Calculated properties

MEAM (force field) gives cubic Co4Mn3Fe [Im-3m] a V/N of 11.5 Å³ per atom.
r2SCAN meta-GGA gives orthorhombic ordered InTe0.5S0.5 [Pmn21] (+2% axial strain in the [001] direction) a V/N of 29.9 Å³ per atom.
r2SCAN meta-GGA predicts that orthorhombic ordered Sc0.625Ga0.375N [Immm] has a V/N of 10.7 Å³ per atom.
HSE06 hybrid DFT gives trigonal RhCuAl [P-3m1] a V/N of 13.0 Å³ per atom.
r2SCAN meta-GGA predicts that tetragonal K2ZnCl4 [I4/mmm] has a V/N of 26.6 Å³ per atom. As measured, K2ZnCl4 (Pna21) has a volume of 28.60 Å³/atom (diffraction).
HSE06 hybrid DFT gives trigonal PdCuSb2 [P-3m1] a V/N of 20.1 Å³ per atom.
LAK gives Cu3Au-type Cu3Pt a V/N of 13.2 Å³ per atom.
DFT (PBEsol) predicts that NiPt [C2/m] has a V/N of 13.0 Å³ per atom.
SCAN+rVV10 gives monoclinic TaTiC [Cm] a V/N of 13.3 Å³ per atom.
DFT (PBEsol) predicts that chalcopyrite CuAlS2 has a V/N of 18.0 Å³ per atom. Experimentally, CuAlS2 (I-42d) has a volume of 18.38 Å³/atom (diffraction).
DFT (PBEsol) predicts that InGa2Al2As5 [I-4m2] (-3% uniaxial strain along [110]) has a V/N of 23.5 Å³ per atom.
TM predicts that A15 Nb3Ge [Pm-3n] has a V/N of 16.8 Å³ per atom. In the lab, it shows a volume of 17.25 Å³/atom (diffraction).